Calculations on MoTa<sub>5</sub> (No. 65) with HSE06 yield a DOS within ~0.2 eV of E<sub>F</sub> of 0.810 states/eV per atom.
Calculations on quaternary Heusler CoMnNiSn (-0.5% biaxial strain in the (001) plane) with PBEsol yield a DOS within ~0.2 eV of E<sub>F</sub> of 0.867 states/eV per atom, a Fermi velocity averaged over the Fermi surface of 3.229 10⁵ m/s, a DOS spin polarization near E<sub>F</sub> of -44.96 %, a maximum local spin moment of 3.387 μ_B, an E<sub>strain</sub> of -0.242 meV atom⁻¹ and an average in-plane normal stress (+ tensile, − compressive) of 0.405 GPa.
Calculations on CsF<sub>6</sub>LiZn (No. 149) (+1.5% shear strain between [11-20] and [1-100]) with PBEsol+U yield a DOS within ~0.2 eV of E<sub>F</sub> of 1.865 states/eV per atom.
With AM05, we obtain for TiZrW2N4 (Amm2) (on the lattice of TiNbW2N4) a DOS within ~0.2 eV of E<sub>F</sub> of 0.186 states/eV per atom.
With LDA, we obtain for PbSi3CGe3 (Amm2) (+2.25% biaxial strain in the (010) plane) a DOS within ~0.2 eV of E<sub>F</sub> of 0.285 states/eV per atom, an E<sub>strain</sub> of 4.208 meV atom⁻¹ and an average in-plane normal stress (+ tensile, − compressive) of 1.679 GPa.
With LDA, we obtain for AlC<sub>4</sub>HfZr<sub>2</sub> (No. 47) a DOS within ~0.2 eV of E<sub>F</sub> of 0.396 states/eV per atom.
With r2SCAN+rVV10, we obtain for NiVP2 (P63/mmc) a DOS within ~0.2 eV of E<sub>F</sub> of 0.483 states/eV per atom.
With TM, we obtain for CuHfRuSi<sub>2</sub> (No. 119) (+2.25% biaxial strain in the (001) plane, other dimensions held) a DOS within ~0.2 eV of E<sub>F</sub> of 0.673 states/eV per atom, an E<sub>strain</sub> of 17.16 meV atom⁻¹ and an average in-plane normal stress (+ tensile, − compressive) of 8.471 GPa.
Calculations on BaFe<sub>2</sub>Se<sub>4</sub> (No. 87) with HSE06 (remark: not the ground state) yield a DOS within ~0.2 eV of E<sub>F</sub> of 0.297 states/eV per atom, a DOS spin polarization near E<sub>F</sub> of 97.75 % and a maximum local spin moment of 3.064 μ_B. Measurements on it find an ordered moment of 2.09 μB (for Fe, at 2 K, by neutron diffraction, on a powder).
With MS-PBEl, we obtain for Ag<sub>2</sub>BaGaGe (No. 119) a DOS within ~0.2 eV of E<sub>F</sub> of 0.511 states/eV per atom.
With r2SCAN+D3(BJ)-ATM, we obtain for AgAuMgPd (No. 47) a DOS within ~0.2 eV of E<sub>F</sub> of 0.210 states/eV per atom, a Fermi velocity averaged over the Fermi surface of 9.145 10⁵ m/s, an unscreened plasma energy averaged over polarisation directions of 5.894 eV and a direction-averaged ρλ of 15.88 10⁻¹⁶ Ω m².
With HSE06, we obtain for Al<sub>3</sub>MnRh<sub>2</sub> (No. 123) a DOS within ~0.2 eV of E<sub>F</sub> of 0.218 states/eV per atom, a DOS spin polarization near E<sub>F</sub> of -29.10 % and a maximum local spin moment of 3.672 μ_B.
Calculations on Se<sub>6</sub>TiVZr (No. 146) with r2SCAN+rVV10 yield a DOS within ~0.2 eV of E<sub>F</sub> of 0.372 states/eV per atom, a DOS spin polarization near E<sub>F</sub> of 68.82 % and a maximum local spin moment of 1.435 μ_B.
With HSE06, we obtain for Nb2MoAl (P42/mmc) (on the lattice of V2MoAl) a DOS within ~0.2 eV of E<sub>F</sub> of 0.602 states/eV per atom.
Calculations on Ca<sub>3</sub>GaO (No. 221) (-0.8% biaxial strain in the (001) plane) with WC yield a DOS within ~0.2 eV of E<sub>F</sub> of 0.729 states/eV per atom.
With PBEsol, we obtain for Cl<sub>2</sub>F<sub>2</sub>KV (No. 123) a DOS within ~0.2 eV of E<sub>F</sub> of 0.513 states/eV per atom, a DOS spin polarization near E<sub>F</sub> of 100 %, a G<sub>H</sub> of 26.59 GPa, a Hill-averaged Young's modulus of 68.45 GPa, a C11 of 142.9 GPa and a C12 of 31.42 GPa.
With HISS, we obtain for Pd<sub>3</sub>W (No. 139) (+2% uniaxial strain along [110]) a DOS within ~0.2 eV of E<sub>F</sub> of 0.452 states/eV per atom, a Fermi velocity averaged over the Fermi surface of 5.757 10⁵ m/s, an E<sub>strain</sub> of 5.035 meV atom⁻¹ and a uniaxial tensile stress (negative in compression) of 5.387 GPa.
With PBEsol, we obtain for marcasite N<sub>2</sub>Os a DOS within ~0.2 eV of E<sub>F</sub> of 0.289 states/eV per atom.
With HSE12s, we obtain for PtPd2 (P-3m1) (+3% biaxial strain in the (0001) plane, other dimensions held) a DOS within ~0.2 eV of E<sub>F</sub> of 1.259 states/eV per atom, a Fermi velocity averaged over the Fermi surface of 3.748 10⁵ m/s, an E<sub>strain</sub> of 33.94 meV atom⁻¹ and an average in-plane normal stress (+ tensile, − compressive) of 11.19 GPa.
With LDA, we obtain for Au<sub>5</sub>Pt (No. 65) (-1.2% biaxial strain in the (100) plane) a DOS within ~0.2 eV of E<sub>F</sub> of 0.313 states/eV per atom.
Calculations on La<sub>2</sub>NiSi<sub>2</sub>Zn (No. 25) with PBEsol (remark: doubtful: it relaxed to a cell whose proportions differ from the given one's by over 8%) yield a DOS within ~0.2 eV of E<sub>F</sub> of 0.770 states/eV per atom, a G<sub>H</sub> of 41.03 GPa, a Hill-averaged Young's modulus of 106.6 GPa, an unscreened plasma energy averaged over polarisation directions of 2.832 eV, a direction-averaged ρλ of 18.94 10⁻¹⁶ Ω m² and a Voigt-Reuss-Hill Poisson ratio ν<sub>VRH</sub> of 0.298.
With optB88-vdW, we obtain for O<sub>6</sub>PPbPt (No. 149) (on the lattice of PtPbAsO6) a DOS within ~0.2 eV of E<sub>F</sub> of 0.765 states/eV per atom.
With optB86b-vdW, we obtain for Pd2Te (P63/mmc) a DOS within ~0.2 eV of E<sub>F</sub> of 0.595 states/eV per atom.
With vdW-DF-cx, we obtain for GaIrLa<sub>2</sub>Sb (No. 123) (on the lattice of La2CoGaSb) a DOS within ~0.2 eV of E<sub>F</sub> of 0.449 states/eV per atom.
With r2SCAN+D3(BJ), we obtain for ScTiP2 (R-3m) (at 20 GPa) a DOS within ~0.2 eV of E<sub>F</sub> of 0.420 states/eV per atom and a Fermi velocity averaged over the Fermi surface of 5.235 10⁵ m/s.
Calculations on CaGePt<sub>2</sub>Si (No. 107) with optPBE-vdW yield a DOS within ~0.2 eV of E<sub>F</sub> of 0.505 states/eV per atom.
Calculations on MoP<sub>2</sub>V (No. 44) with LDA+SOC yield a DOS within ~0.2 eV of E<sub>F</sub> of 0.549 states/eV per atom and a Fermi velocity averaged over the Fermi surface of 3.572 10⁵ m/s.
With HSE06, we obtain for A15 Ta a DOS within ~0.2 eV of E<sub>F</sub> of 0.345 states/eV per atom.
With r2SCAN, we obtain for CdCuLu (No. 194) a DOS within ~0.2 eV of E<sub>F</sub> of 0.594 states/eV per atom.
Calculations on Mo<sub>3</sub>NiRh<sub>2</sub> (No. 187) with OFR2 yield a DOS within ~0.2 eV of E<sub>F</sub> of 0.934 states/eV per atom.
With r2SCAN, we obtain for Nb (No. 227) a DOS within ~0.2 eV of E<sub>F</sub> of 0.959 states/eV per atom, a G<sub>H</sub> of 48.61 GPa, a Hill-averaged Young's modulus of 133.7 GPa, a structural energy difference ΔE relative to the bcc phase of 146.0 meV atom⁻¹, a Voigt-Reuss-Hill Poisson ratio ν<sub>VRH</sub> of 0.375 and a v<sub>L</sub> (polycrystal) of 5.425 km s⁻¹. Measurements on Nb (Im-3m) find a shear modulus of 37 GPa and a longitudinal speed of sound of 5068 m/s (293 K). Measurements on Nb (bcc, Im-3m) find a Young's modulus of 100 GPa and a Poisson's ratio of 0.4 (298 K).
With mBEEF, we obtain for CuSn2 (C2/m) (on the lattice of AgSn2) a DOS within ~0.2 eV of E<sub>F</sub> of 0.398 states/eV per atom.